Computed values

DFT (r2SCAN) predicts that ScAu<sub>8</sub>Ag<sub>2</sub> [C2/m, no. 12] has a lattice constant a of 14.97 Å, a lattice constant b of 4.105 Å, a lattice constant c of 6.546 Å, a density of 15.73 g/cm³, a mean distance to the nearest neighbour of 2.889 Å and a β of the conventional cell of 105.4 °.
DFT (r2SCAN) gives RbYbO<sub>2</sub> [R-3m, no. 166] a lattice constant a of 3.426 Å and a lattice constant c of 19.42 Å. Measurements on RbYbO2 (R-3m) find a = 3.41, c = 19.24 Å (diffraction).
hybrid DFT (HSE06) predicts that a thallium-for-indium substitution (Tl<sub>In</sub>) in wolframite indium orthotantalate [P2/c, no. 13] (12.5% Tl-doped) has a lattice constant a of 4.851 Å, a lattice constant b of 5.812 Å, a lattice constant c of 5.172 Å, a mean distance from the doped site to its 6 nearest neighbours of 2.234 Å and a change in volume per atom of 0.688 %.
DFT-PBEsol predicts that a gold-for-silver substitution (Au<sub>Ag</sub>) (next to 2 Ag and 11 Co) in Co<sub>5</sub>NiAg<sub>2</sub> [Cm, no. 8] (sublattice concentration 1/6) has a lattice constant a of 9.064 Å, a lattice constant b of 2.588 Å, a lattice constant c of 8.762 Å, a mean distance from the doped site to its 13 nearest neighbours of 2.673 Å and a change in volume per atom of 0.155 %.
DFT (r2SCAN) gives Ni substituting for Ta (6-fold site) in Ta3B2 [P4/mbm] (1 in 18) a lattice constant a of 6.156 Å, a lattice constant c of 3.286 Å, a mean distance from the doped site to its 6 nearest neighbours of 2.428 Å and a change in volume per atom of -0.908 %.
DFT (r2SCAN) predicts that magnesium dicarbide [P4<sub>2</sub>/mnm, no. 136] has a lattice constant a of 3.932 Å and a lattice constant c of 4.921 Å. Measurements on it find a = 3.92, c = 5.02 Å (tetragonal).
DFT (r2SCAN) predicts that nickel monosilicide [Pmmn, no. 59] has a lattice constant a of 2.957 Å, a lattice constant b of 3.277 Å, a lattice constant c of 4.670 Å, a density of 6.368 g/cm³, a mean distance to the nearest neighbour of 2.334 Å and a mean distance from Ni to its 10 nearest neighbours of 2.476 Å. When it is measured, a = 3.021 Å (synchrotron powder XRD, on the paper's own axes). When NiSi (orthorhombic, Pnma) is measured, the density is 5.92 g/cm³ (theoretical density).
DFT (r2SCAN) predicts that SnGe8Si3 [Pmm2] has a lattice constant a of 4.016 Å, a lattice constant b of 4.020 Å and a lattice constant c of 17.05 Å.
DFT (r2SCAN) gives BaAu<sub>2</sub> [I4<sub>1</sub>/amd, no. 141] a lattice constant a of 4.499 Å, a lattice constant c of 17.25 Å, a density of 10.11 g/cm³, a mean distance to the nearest neighbour of 2.975 Å and a shortest distance between two atoms of 2.731 Å.
DFT (r2SCAN) gives a tin-for-bismuth substitution (Sn<sub>Bi</sub>) (6-fold site) in pilsenite (Bi<sub>4</sub>Te<sub>3</sub>) [R-3m, no. 166] (sublattice concentration 1/16) a lattice constant a of 4.447 Å, a lattice constant c of 43.79 Å, a mean distance from the doped site to its 6 nearest neighbours of 3.179 Å and a change in volume per atom of -0.633 %.
DFT (r2SCAN) predicts that Sr substituting for Ba in BaIn4Ga3 [P4/mmm] (1 in 4) has a lattice constant a of 4.969 Å, a lattice constant c of 8.269 Å, a mean distance from the doped site to its 18 nearest neighbours of 3.719 Å and a change in volume per atom of -0.607 %.
DFT (r2SCAN) predicts that ZrTi<sub>3</sub>CrC<sub>5</sub> [R3m, no. 160] has a lattice constant a of 3.083 Å and a lattice constant c of 37.52 Å.
DFT (r2SCAN) predicts that Cd2SnS2Se [P3m1] has a lattice constant a of 3.998 Å, a lattice constant c of 9.779 Å, a density of 5.968 g/cm³, a mean distance to the nearest neighbour of 2.786 Å and a shortest distance between two atoms of 2.739 Å.
DFT (r2SCAN) predicts that a germanium-for-arsenic substitution (Ge<sub>As</sub>) in Sc<sub>2</sub>AsO [R-3m, no. 166] (sublattice concentration 1/7) has a lattice constant a of 3.512 Å, a lattice constant c of 17.36 Å, a mean distance from the doped site to its 6 nearest neighbours of 2.611 Å and a change in volume per atom of 0.223 %.
DFT (r2SCAN) gives Na substituting for Al in chalcopyrite AgAlS2 [I-42d] (10% Na) a lattice constant a of 5.709 Å, a lattice constant c of 10.60 Å, a mean distance from the doped site to its 4 nearest neighbours of 2.612 Å and a change in volume per atom of 1.714 %.
DFT (r2SCAN) predicts that Ti<sub>2</sub>VFe [P4/mmm, no. 123] has a lattice constant a of 2.945 Å and a lattice constant c of 6.411 Å.